cubic YGaO₃ (Pm3̄m, #221) was studied in DFT-r2SCAN, where its cell volume per atom equals 11.0 Å^3/atom.
rhombohedral Sc₃Ga₂Al₂N₇ (R3m, #160) (ε_[112̄0] = -1.2%, uniaxial) was studied in r2SCAN+D3(BJ)-ATM (remark: doubtful), where its effective mass of electrons equals 0.44 m_0.
Within MACE-MPA-0 (machine-learned potential), trigonal In₅BP₃Sb₃ (P3m1, #156) (remark: without LO-TO splitting) is found to have a highest phonon wavenumber at q = 0 (without LO–TO splitting) of 602 1/cm.
Within DFT-PBEsol, orthorhombic LiSbS₂ (Pnma, #62) (3 GPa) is found to have a strong-absorption onset (α = 10 μm⁻¹) of 1.909 eV, a 589 nm reflectivity of 37.00 %, a n at 589 nm of 4.022, an optical extinction coefficient at a wavelength of 589 nm of 0.561, a n at 193 nm of 1.681 and an optical extinction coefficient at a wavelength of 193 nm of 1.834.
rock-salt LaS (Fm-3m) (on the lattice of ThS) was studied in DFT-r2SCAN, where its ν_H equals 0.324, its polycrystalline P-wave velocity equals 5.536 km/s, its S-wave velocity of the polycrystalline material equals 2.826 km/s and its Θ_D (elastic) equals 329.3 K. Measurements on unstrained LaS (Fm-3m) find a Debye temperature of 276 K (calorimetric, low-temperature specific heat).
tetragonal Ni₂CuAl (P4/mmm, #123) was studied in WC, where its E_form equals -0.41 eV/atom. In experiments on Ni2CuAl (alloy, Pm-3m), the formation enthalpy is -155.6 kJ/mol (high-temperature direct reaction calorimetry).
tetragonal CoNi₂Ga (P4/mmm, #123) (-3% (001) biaxial strain, out-of-plane dimension fixed) was studied in DFT-r2SCAN, where its N(E) within ~0.2 eV of E_F equals 0.535 states/eV per atom, its average band velocity magnitude at E_F equals 3.060 10⁵ m/s, its degree of spin polarisation around E_F equals -62.82 %, its max. atomic spin moment m_s equals 1.721 μ_B, its energy difference ΔE with respect to the unstrained lattice equals 27.85 meV/atom and its direction-averaged in-plane stress σ_ip (positive for tension) equals -14.25 GPa.
Within PET-OMat-S (machine-learned potential), LuNiC2 (P4/nmm) is found to have a K_0 of 174 GPa.